When Cd3ZnO4 (alloy, Fm-3m) is measured, the optical gap is 2.8 eV. At the r²SCANh level, Cd3ZnO4 [P-43m] shows a calculated band gap of 1.0 eV.

According to PBEsol, SrYScTe4 [P2/m] (under biaxial strain of +2.4% in the (001) plane, other dimensions fixed) has a calculated band gap of 0.6 eV.